Calculated properties

double perovskite MgLa2GeO6; OFR2; calculated widest gap near the Fermi level 4.544 eV; calculated gap between filled and empty levels 4.544 eV
AlB5P5As (Pm), neutral P vacancy (site 3 of 5), 24-atom cell; HSE (remark: doubtful: the cell, or its vacuum, may be too small for this result); calculated widest gap near the Fermi level 0.635 eV
Cd5Hg2ZnS8 (P1); evGW0@r2SCAN; calculated widest gap near the Fermi level 1.548 eV; calculated gap between filled and empty levels 1.548 eV
CdZn2O3 (I-4m2); LDA+U; calculated widest gap near the Fermi level 0.258 eV; calculated gap between filled and empty levels 0.258 eV
Rb2FeF5 (P4/mmm); HSE (remark: not the ground state); calculated widest gap near the Fermi level 4.416 eV; calculated gap between filled and empty levels 4.416 eV; largest spin moment on one atom 4.340 μB [experimental value: Rb2FeF5 (Pnma): ordered moment = 3.4 μB (for Fe, extrapolated to low temperature, non-collinear, neutron diffraction)]
MgAl2O4 spinel (Fd-3m); DD-r2SCANH; calculated widest gap near the Fermi level 9.315 eV; calculated gap between filled and empty levels 9.315 eV
Ca3MnNiO6 (R-3c), neutral point defect Ni_Mn, 44-atom cell; GW (G0W0 from r2SCAN) (remark: not the ground state); calculated widest gap near the Fermi level 3.242 eV; calculated gap between filled and empty levels 3.242 eV
MoBiF6 (R-3); r²SCAN; calculated widest gap near the Fermi level 2.267 eV; calculated gap between filled and empty levels 2.267 eV
KIn2ClBr2 (I4/mmm); GGA-PBEsol; calculated widest gap near the Fermi level 1.295 eV; calculated gap between filled and empty levels 1.295 eV
Ruddlesden-Popper Ba2ZrO4, point defect Ca_Zr, 1 in 5; HSE; calculated widest gap near the Fermi level 3.896 eV; calculated gap between filled and empty levels 0.161 eV; net spin moment of the cell 2 μB; largest spin moment on one atom 0.802 μB
Ba3W2O9 (R-3c), point defect Mg_W, 1 in 4; DD-RSH-CAM (remark: doubtful); calculated widest gap near the Fermi level 2.346 eV
orthorhombic MgGeN2 (Pna21); DD-r2SCANH; calculated widest gap near the Fermi level 4.960 eV; calculated gap between filled and empty levels 4.960 eV [experimental value: MgGeN2 (Pna21): band gap = 4.28 eV (film, optical transmittance)]